Benchmark for LaNi2Si2 (I4/mmm)

### Lattice constant a
| source | value | notes |
|---|---|---|
| expt. | 4.111 Å | BaAl4 type |
| expt. | 4.112 Å | polycrystal, Guinier powder X-ray diffraction |
| DFT (PBEsol) | 4.075 Å | calculated |
| DFT (r2SCAN) | 4.095 Å | calculated |
| DFT (PBE) | 4.121 Å | calculated |

### Lattice constant c
| source | value | notes |
|---|---|---|
| expt. | 9.712 Å | polycrystal, Guinier powder X-ray diffraction |
| expt. | 9.69 Å | BaAl4 type |
| DFT (PBE) | 9.661 Å | calculated |
| DFT (r2SCAN) | 9.677 Å | calculated |
| DFT (PBEsol) | 9.572 Å | calculated |